- CdCl2 (cadmium chloride) [R-3m, No. 166]: B3LYP (remark: it relaxed far from the starting structure) theoretical band gap 5.4 eV [expt.: band gap 6.4 eV (single crystal, near-normal-incidence reflectance)]